Simulation summary

When ordered Zn0.8Cd0.2S in I-4m2 is calculated with SevenNet-0 (machine-learned potential), the C44 is 35.81 GPa, the ν (Hill average) is 0.323, the aggregate compressional wave velocity V_P is 4.993 km/s, the polycrystalline shear wave velocity is 2.552 km/s and the Debye temperature from elastic wave velocities is 306.9 K.

When L10 NiCo is calculated with WC, the net spin moment is 1.20 μB/atom. Experiment gives NiCo (Fm-3m) a saturation moment per atom of 1.2 μB (extrapolated to 0 K and infinite field, magnetic induction).

We ran MACE-MPA-0 (machine-learned potential) on PtNi2 in P-3m1 and found that its ΔH_f is 0.01 eV/atom.

When CoPt3GeSi3 in Pm (at 8 GPa) is calculated with WC, the electronic density of states near the Fermi level (within about 0.2 eV) is 0.282 states/eV per atom.

We ran MACE-MPA-0 (machine-learned potential) on PtFe in R-3m and found that its average volume per atom is 14.2 Å³ per atom. Experimentally, PtFe (P4/mmm) has a volume of 13.70 Å³/atom (diffraction).

We ran DFT (PBEsol) on AlBN2 in P-4m2 (+3.6% shear strain between [100] and [001]) and found that its ε_s is 10.3.

When La2ScAlO6 in R-3 (under biaxial strain of +1.6% in the (0001) plane, other dimensions fixed) is calculated with DFT (PBEsol) (remark: without LO-TO splitting), the ω_max(Γ) is 681 cm^-1.

We ran PET-OMat-S (machine-learned potential) on hcp Mg in P63/mmc and found that its average volume per atom is 22.7 Å³ per atom. In experiments on it, the volume is 23.24 Å³/atom (diffraction).

We ran TASK on MoSSe in P63mc (+0.75% biaxial strain in the (0001) plane) and found that its computed minimum direct band gap is 1.692 eV.

We ran PBEsol+SOC on Ru2AsS in Pmm2 (5 GPa) and found that its electronic density of states near the Fermi level (within about 0.2 eV) is 0.512 states/eV per atom and its mean Fermi speed is 3.681 10⁵ m/s.

We ran PBE0 on InAlN2 in P3m1 and found that its computed energy band gap is 2.79 eV. Experimentally, Al0.5In0.5N (alloy, wurtzite, P63mc) has an optical gap of 2.56 eV (film, sputtered on sapphire, degenerate n-type 10^20-10^21 cm-3, Burstein-Moss shifted).

We ran PBE+U on K2Hf4Cr2O13 in C2/m and found that its ΔH_f is -3.13 eV/atom.

When YAlN2 in P3m1 is calculated with PET-OMat-S (machine-learned potential), the bulk elastic modulus is 129 GPa.

We ran vdW-DF on 6R-CaSi2 in R-3m and found that its ΔH_f is -0.42 eV/atom. In experiments on it, the formation enthalpy is -151.04 kJ/mol.

We ran PBEsol+D3(BJ) on α-Sn and found that its electronic density of states near the Fermi level (within about 0.2 eV) is 0.049 states/eV per atom.

When InMn3Al2O9 in Cmc21 is calculated with PBE+U, the highest spin magnetic moment among all atomic sites is 3.760 μ_B.

When RuIr4Co3 in P2 (+4.5% [001]/[010] shear strain) is calculated with DFT (PBEsol), the electronic density of states near the Fermi level (within about 0.2 eV) is 1.282 states/eV per atom, the near-E_F spin polarization is 3.46 %, the highest spin magnetic moment among all atomic sites is 1.191 μ_B, the strain-induced change in total energy is 16.59 meV per atom and the shear stress is 9.261 GPa.

When L10 PdPt is calculated with DFT (PBE), the electronic density of states near the Fermi level (within about 0.2 eV) is 1.819 states/eV per atom and the mean Fermi speed is 3.318 10⁵ m/s.

When a sheet of Pd2TeSeS2 (+2% biaxial strain in its plane) is calculated with DFT (PBE) (remark: doubtful), the ionization potential is 5.27 eV.

We ran PET-OMat-S (machine-learned potential) on NiCo2CuAl2 in P-4m2 and found that its lowest optical-branch frequency at the BZ center (negative for an imaginary mode) is -114.1 cm^-1.

We ran HSEsol on Sn2GeSi5 in Cm (remark: doubtful: the step to a band edge, which was taken from another method's bands, may not hold here) and found that its computed energy band gap is 0.18 eV.

When TiNbN2 in P4/mmm (on the lattice of HfTiN2) is calculated with DFT (PBEsol), the electronic density of states near the Fermi level (within about 0.4 eV) is 0.496 states/eV per atom.

When B2 ScAl in Pm-3m (-1.2% biaxial strain in the (001) plane) is calculated with DFT (PBEsol), the electronic density of states near the Fermi level (within about 0.2 eV) is 0.406 states/eV per atom, the mean Fermi speed is 4.448 10⁵ m/s, the strain-induced change in total energy is 1.093 meV per atom and the mean in-plane stress (negative in compression) is -0.723 GPa.

We ran SevenNet-l3i5 (machine-learned potential) on ZrSi2 in Cmcm (+1% (001) biaxial strain) and found that its average volume per atom is 17.1 Å³ per atom. In the lab, unstrained ZrSi2 (Cmcm) shows a volume of 16.71 Å³/atom (diffraction).